r2SCAN+SOC predicts that Bi5Sn2Sr4 (P-1, triclinic) has a density of states within about 0.4 eV of the Fermi level of 0.426 states/eV per atom. MS1 gives ordered Hf0.5Ti0.5N (P63/mmc, hexagonal) a density of states within about 0.4 eV of the Fermi level of 0.121 states/eV per atom. WC predicts that Nb5Cu4Si4 (I4/m) has a density of states within about 0.4 eV of the Fermi level of 0.342 states/eV per atom. DFT (r2SCAN) predicts that Sr substituting for Ba in Ba2Mg17 (R-3m) (1 in 4) has a density of states within about 0.4 eV of the Fermi level of 0.484 states/eV per atom. DFT (PBEsol) predicts that Cr2Se3 (P-31c) has a density of states within about 0.4 eV of the Fermi level of 0.365 states/eV per atom, a spin polarisation near the Fermi level of 72.83 % and a largest spin moment on one atom of 2.965 μB. In the lab, Cr2Se3 (R-3) shows an ordered moment of 2.6 μB (for Cr, 6.5 K, quoted from the magnetic structure study of Adachi et al.). DFT (r2SCAN) gives Co_Ni (site 3 of 5) in AlAs3Ni12 (P4/mmm, tetragonal) (8.33% Co doping) a density of states within about 0.4 eV of the Fermi level of 0.677 states/eV per atom, a spin polarisation near the Fermi level of -0.30 %, a net spin moment of the cell of 2.224 μB and a largest spin moment on one atom of 1.318 μB. OFR2 predicts that Pb_Sn in fluorite-type PtSn2 (1/16 substitution) has a density of states within about 0.4 eV of the Fermi level of 0.361 states/eV per atom. revTPSS gives neutral V_Mg (14-fold site) in Mg3Pd4Zr (P4/mmm, tetragonal) (32-atom host supercell) a density of states within about 0.4 eV of the Fermi level of 0.515 states/eV per atom. DFT (r2SCAN) gives neutral V_Mo (site 2 of 4) in Mo3Nb2 (P4/mmm, tetragonal) (40-atom host supercell) a density of states within about 0.4 eV of the Fermi level of 0.653 states/eV per atom. DFT (LDA) predicts that Hf4N7TiV2 (R3m, rhombohedral) (remark: not the ground state; doubtful) has a density of states within about 0.4 eV of the Fermi level of 0.491 states/eV per atom. SOGGA predicts that CuSr2 (Pnma, orthorhombic) has a density of states within about 0.4 eV of the Fermi level of 0.831 states/eV per atom. HSE12s predicts that AgCu3P4Sr2 (P-4m2, tetragonal) has a density of states within about 0.4 eV of the Fermi level of 0.283 states/eV per atom. N12 predicts that Ti_Mn in BaMn2O5Sr (P4/mmm, tetragonal) (1/8 substitution) (remark: not the ground state) has a density of states within about 0.4 eV of the Fermi level of 0.278 states/eV per atom, a spin polarisation near the Fermi level of 14.37 %, a net spin moment of the cell of 27.48 μB and a largest spin moment on one atom of 3.540 μB. DFT (PBEsol) gives In_Ge in Ge2Lu2Mg (P4/mbm, tetragonal) (1/12 substitution) a density of states within about 0.4 eV of the Fermi level of 0.344 states/eV per atom. r2SCAN+rVV10+SOC gives InSn3 (I4/mmm, tetragonal) (remark: doubtful) a density of states within about 0.4 eV of the Fermi level of 0.469 states/eV per atom. hybrid DFT (HSE06) predicts that ordered Hf2Sn0.5Ge0.5 (P4/mcc, tetragonal) has a density of states within about 0.4 eV of the Fermi level of 0.327 states/eV per atom.